Calculated properties

At the HSE06 hybrid DFT level, F replacing O in Cs₂RbOCl in Cmcm (1 of 6 replaced) shows a calculated largest spacing between adjacent energy levels near the Fermi level of 1.739 eV and a highest spin magnetic moment among all atomic sites of 0.006 μ_B. According to r2SCAN+D3(BJ)-ATM, Au replacing Si in chalcopyrite MgSiAs₂ in I4̄2d (dopant: Au, 25%) has a calculated largest spacing between adjacent energy levels near the Fermi level of 0.680 eV and a calculated HOMO-LUMO gap of 0.000 eV. Experimentally, undoped MgSiAs2 (I-42d) has an optical gap of 1.83 eV (at an unstated temperature).